DFT results

Q: What does HSE06@PBE give for O3 Sr1 Zr1 (No. 63)?
A: The calculated minimum direct energy gap is 5.482 eV.

Measurements on unstrained Al2O3 (hR10, R-3c) find a band gap of 8.7 eV (ceramic, >99% purity).
Task: estimate the HSE06@PBE result for theta-Al2O3 (+0.8% biaxial strain in the (001) plane).
Answer: calculated minimum direct energy gap 6.617 eV

Experiment gives unstrained BaZrO3 (cubic perovskite, Pm-3m) a smallest direct gap of 4.86 eV (UV-visible transmittance).
Q: What does HSE give for BaZrO3 (P4mm) (on the lattice of PbZrO3)?
A: The calculated minimum direct energy gap is 4.946 eV.

In the lab, In0.5Al0.5P (alloy, F-43m) shows a smallest direct gap of 2.69 eV (film, 5 K).
Task: estimate the GW (G0W0@PBE) result for ordered In0.5Al0.5P (No. 156) (-0.5% biaxial strain in the (0001) plane).
Answer: calculated minimum direct energy gap 1.960 eV

Task: estimate the HSE06@PBE result for an isolated sheet of Cd1 Se2 Sn1 (+1.5% uniaxial strain along a shortest lattice vector).
Answer: calculated minimum direct energy gap 2.242 eV

Q: What does GGA-PBE give for ordered Ge0.5Si0.5O2 (No. 3) (on the lattice of SnSiO4)?
A: The calculated minimum direct energy gap is 3.582 eV.

Task: estimate the LAK result for Ge1 N4 O2 Si2 Ti1 (No. 1).
Answer: calculated minimum direct energy gap 3.317 eV

Task: estimate the GGA-PBE result for Ge2 Sn1 Te3 (No. 71).
Answer: calculated minimum direct energy gap 0.189 eV

Task: estimate the LDA result for Mg1 O6 Sn5 (No. 99) (+1.5% biaxial strain in the (001) plane).
Answer: calculated minimum direct energy gap 1.381 eV

Task: estimate the mBJ result for In1 N4 Sc1 Y2 (No. 139) (+2% biaxial strain in the (110) plane).
Answer: calculated minimum direct energy gap 1.018 eV

Task: estimate the PBEsol0 result for CuBiCl4 (C2/m).
Answer: calculated minimum direct energy gap 2.220 eV

Q: What does r²SCAN+D4 give for Ga1 In1 S1 Se1 (No. 156) (+2.4% biaxial strain in the (0001) plane)?
A: The calculated minimum direct energy gap is 0.634 eV.